DFT results

Formula  Symmetry  Case  expt.  Method  Remark  Result
PtCu2Al  P2/m  -  -  DFT-PBE  -  volume 14 Å³/atom
elpasolite dipotassium sodium hexafluoroaluminate  -  -1.5% biaxial strain in the (111) plane  -  HSE06@PBE  -  theoretical Eg (direct) 9.520 eV
TlBiO3  Pbcm  on the lattice of TlVO3  -  SevenNet-l3i5 (machine-learned potential)  without LO-TO splitting  maximum zone-center phonon frequency (no LO-TO splitting) 540 cm-1
Sn3SiC2  P3m1  -1.2% biaxial strain in the (0001) plane  -  r2SCAN+rVV10  -  volume 18 Å³/atom
Li2AgAuPd2O4  Pmm2  -  -  DFT-PBE  -  distance from Ag to its farthest first-shell neighbor 2.244 Å
CaH2O2  P-3m1  +0.75% biaxial strain in the (0001) plane  unstrained CaH2O2 (P-3m1): highest zone-centre phonon 3620 cm⁻¹ (Raman spectroscopy)  PBE+D3(BJ)  without LO-TO splitting  maximum zone-center phonon frequency (no LO-TO splitting) 3718 cm-1
GePb3C3Sn  Pmm2  -2.25% uniaxial strain along [100], other dimensions held  -  DFT-r2SCAN  -  density of states N(E) averaged over approximately EF ± 0.2 eV 0.170 states/eV per atom; uniaxial stress (tension positive) -3.289 GPa
Sn2GeSiTe8  Pmmm  -  -  DFT-r2SCAN  -  volume 33 Å³/atom
Co3Cu  I4/mmm  -1.6% biaxial strain in the (110) plane  -  MEAM (force field)  -  strain energy 6.203 meV atom⁻¹; average of the two in-plane principal stresses (tension taken as positive) -5.528 GPa
aluminium tantalate  P-4m2  -  -  DFT-PBE  doubtful  electron band mass 0.83 m₀
K2AgBr3  P-3m1  -  -  PET-MAD-S 1.6 (machine-learned potential)  without LO-TO splitting  maximum zone-center phonon frequency (no LO-TO splitting) 162 cm-1
GeBiSbS4  -  free-standing 2D crystal, +0.5% biaxial strain in its plane  -  r2SCAN+rVV10  doubtful  electron affinity 5.0 eV